First-principles data

Task: estimate the r2SCAN+rVV10 result for RaBaSiS$_4$ in #62.
Answer: density 4.66 g/cm³, energy above competing phases -9 meV/atom and cohesive energy 4.91 eV/atom

Task: estimate the DFT (r2SCAN) result for EuCdSn in #186.
Answer: largest atomic moment 6.89 μB, magnetisation 0.99 T, size of the spin polarisation at Fermi level 75 % and lead of parallel spins over the best other order 6 meV per magnetic atom

Task: estimate the r2SCAN+rVV10 result for EuPb3 in Pm-3m.
Answer: shear modulus 25.6 GPa and Young's modulus 65 GPa

Task: estimate the DFT (r2SCAN) result for LiFe$_6$Ge$_6$ in #191.
Answer: volume 13.6 Å³ per atom
When it is measured, the volume is 13.64 Å³/atom (diffraction).